Calculated properties

hafnium zirconium titanium oxide (HfZr2TiO8) [P-42m], under 10 GPa by GGA-PBEsol => unit-cell parameter a 4.972 Å, lattice constant c 4.981 Å, ρ 7.240 g cm⁻³, nearest-neighbor distance averaged over all atoms 1.975 Å, d_min(Zr–first shell) 2.061 Å, maximum first-shell bond length around zirconium 2.283 Å
Ba1 Co1 O1 S1 [Cmcm] by GGA-PBE => unit-cell parameter a 3.985 Å, b-axis lattice constant 12.72 Å, lattice constant c 6.151 Å, ρ 5.203 g cm⁻³, nearest-neighbor distance averaged over all atoms 2.273 Å [expt.: a = 3.988, b = 12.755, c = 6.107 Å (X-ray powder diffraction, on the paper's own axes)]
α-quartz silica [P3_221] by GGA-PBEsol => unit-cell parameter a 4.943 Å, lattice constant c 5.435 Å, ρ 2.603 g cm⁻³, nearest-neighbor distance averaged over all atoms 1.617 Å, d_min(Si–first shell) 1.617 Å, maximum first-shell bond length around silicon 1.620 Å [expt.: a = 4.91, c = 5.41 Å (α-quartz), density 2.65 g/cm³ (β-quartz (low-temperature form, trigonal), 293 K)]
KRe2S6 [Fd-3m], at 8 GPa by GGA-PBE => unit-cell parameter a 11.63 Å, ρ 5.105 g cm⁻³, nearest-neighbor distance averaged over all atoms 2.421 Å, ⟨d⟩ from the Re site to its 6 NNs 2.311 Å
Eu2SmRu6Sn5 [Immm] by PBE+U => unit-cell parameter a 4.589 Å, b-axis lattice constant 9.918 Å, lattice constant c 13.07 Å
HgZnTe2 [R3m] by GGA-PBE => unit-cell parameter a 4.536 Å, lattice constant c 22.28 Å, ρ 6.540 g cm⁻³, nearest-neighbor distance averaged over all atoms 2.732 Å, d_min(Hg–first shell) 2.839 Å, maximum first-shell bond length around mercury 2.853 Å
gray antimony (Sb), under 4 GPa by GGA-PBEsol => unit-cell parameter a 4.259 Å, lattice constant c 10.58 Å, ρ 7.300 g cm⁻³, nearest-neighbor distance averaged over all atoms 2.909 Å, d_min(Sb–first shell) 2.909 Å, maximum first-shell bond length around antimony 2.909 Å [expt.: Sb (A7, R-3m) at ambient pressure: a = 4.301, c = 11.222 Å (hexagonal axes); Sb (hex, R-3m) at ambient pressure: density 6.697 g/cm³]
O6 Pb2 Sb1 Ta1 [P4/mmm], under 8 GPa by GGA-PBE => unit-cell parameter a 4.096 Å, lattice constant c 8.256 Å, ρ 9.747 g cm⁻³, nearest-neighbor distance averaged over all atoms 2.191 Å
sodium lithium manganese oxide (Na3LiMnO3) [Cc] by PBE+U => unit-cell parameter a 10.91 Å, b-axis lattice constant 5.765 Å, lattice constant c 8.328 Å, lattice angle β of the conventional cell 111.8 °
niobium titanium oxide (NbTi3O8) [C2/m], -2% equibiaxial strain in (001) by GGA-PBEsol => unit-cell parameter a 9.125 Å, b-axis lattice constant 5.811 Å, lattice constant c 4.772 Å, ρ 4.784 g cm⁻³, nearest-neighbor distance averaged over all atoms 1.953 Å, d_min(Ti–first shell) 1.945 Å
Ge1 Si1 [Amm2], +1.2% equibiaxial strain in (100) by GGA-PBE => unit-cell parameter a 3.952 Å, b-axis lattice constant 8.029 Å, lattice constant c 11.35 Å, ρ 3.714 g cm⁻³, nearest-neighbor distance averaged over all atoms 2.423 Å, d_min(Si–first shell) 2.397 Å
Al7 As5 P2 [R3m], +1% equibiaxial strain in (0001) by GGA-PBE => unit-cell parameter a 4.048 Å, lattice constant c 68.36 Å, ρ 3.211 g cm⁻³, nearest-neighbor distance averaged over all atoms 2.449 Å, d_min(P–first shell) 2.388 Å, maximum first-shell bond length around phosphorus 2.447 Å
Bi3SbTe6, sheet, +1.2% uniaxial strain along a shortest lattice vector by GGA-PBE => unit-cell parameter a 4.441 Å, b-axis lattice constant 7.592 Å, nearest-neighbor distance averaged over all atoms 3.081 Å, distance between the outermost atomic planes 7.513 Å, d_min(Te–first shell) 2.971 Å, maximum first-shell bond length around tellurium 3.301 Å
manganese aluminum silicide (Mn3Al4Si2) [C2] by GGA-PBE => unit-cell parameter a 4.558 Å, b-axis lattice constant 7.827 Å, lattice constant c 12.93 Å, lattice angle β of the conventional cell 99.90 °
europium gallium arsenide (EuGa2As2) [P2/m] by PBE+U => unit-cell parameter a 9.637 Å, b-axis lattice constant 4.098 Å, lattice constant c 12.62 Å, lattice angle β of the conventional cell 95.50 ° [expt.: a = 9.495, b = 4.029, c = 12.424 Å (single crystal, 100 K, single-crystal X-ray diffraction, on the paper's own axes)]
Mn2GaAl [Pmmm], spins alternating (001) planes by GGA-PBE => unit-cell parameter a 2.713 Å, b-axis lattice constant 3.668 Å, lattice constant c 5.449 Å, ρ 6.325 g cm⁻³, nearest-neighbor distance averaged over all atoms 2.657 Å
C2 Nb1 Sn1 V2 [Imm2], under 3 GPa by r2SCAN meta-GGA => unit-cell parameter a 3.039 Å, b-axis lattice constant 3.244 Å, lattice constant c 18.61 Å, ρ 6.110 g cm⁻³, nearest-neighbor distance averaged over all atoms 2.074 Å, average V-site bond length (first coordination sphere) 1.917 Å
In4 S3 Te3 [Cm], -2% equibiaxial strain in (100) by PBE+D3(BJ) => unit-cell parameter a 19.51 Å, b-axis lattice constant 3.953 Å, lattice constant c 6.878 Å, ρ 5.923 g cm⁻³, nearest-neighbor distance averaged over all atoms 2.605 Å, d_min(S–first shell) 2.450 Å
tin silicide (Sn3Si5) [R3m], +1% equibiaxial strain in (0001) by GGA-PBE => unit-cell parameter a 4.228 Å, lattice constant c 40.93 Å, ρ 3.905 g cm⁻³, nearest-neighbor distance averaged over all atoms 2.535 Å, d_min(Sn–first shell) 2.604 Å, maximum first-shell bond length around tin 2.636 Å
tungsten tin sulfide (WSnS4) [Cmmm], under 3 GPa by GGA-PBEsol => unit-cell parameter a 7.873 Å, b-axis lattice constant 7.974 Å, lattice constant c 3.868 Å, ρ 5.892 g cm⁻³, nearest-neighbor distance averaged over all atoms 2.383 Å
lithium copper aluminum oxide (Li2CuAl3O6) [C2/m] by GGA-PBE => unit-cell parameter a 11.21 Å, b-axis lattice constant 2.893 Å, lattice constant c 7.482 Å, ρ 3.779 g cm⁻³, nearest-neighbor distance averaged over all atoms 1.909 Å, lattice angle β of the conventional cell 112.9 °
RuH3 [R-3c], at 4 GPa by GGA-PBE => unit-cell parameter a 4.349 Å, lattice constant c 9.054 Å, ρ 6.992 g cm⁻³, nearest-neighbor distance averaged over all atoms 1.743 Å, d_min(Ru–first shell) 1.743 Å, maximum first-shell bond length around ruthenium 1.743 Å
KNaFe4As4 [Cmmm], spins ferromagnetic by GGA-PBE => unit-cell parameter a 5.265 Å, lattice constant c 5.265 Å, ρ 5.132 g cm⁻³, nearest-neighbor distance averaged over all atoms 2.533 Å
Co6 Ge1 Si5 [Pmm2] by GGA-PBEsol => unit-cell parameter a 2.735 Å, b-axis lattice constant 3.406 Å, lattice constant c 14.34 Å, ρ 7.047 g cm⁻³, nearest-neighbor distance averaged over all atoms 2.335 Å, d_min(Ge–first shell) 2.355 Å